Calculated properties

Q: What does r²SCAN give for 1H-AlCaSi?
A: The λ is 0.85, the Σλ_ν/λ for the three lowest phonon branches (ν = 1–3) is 81 %, the SC transition temperature (Tc) is 5.1 K, the superconducting critical temperature T$_{c}$ (anisotropic calculation) is 5.5 K, the critical temperature T$_{c}$ estimated with McMillan's equation is 5.5 K and the Tc (Allen-Dynes) is 5.8 K.
In the lab, AlCaSi (P-6m2) shows a superconducting temperature of 6.5 K (by susceptibility, resistivity and heat capacity, on a single crystal).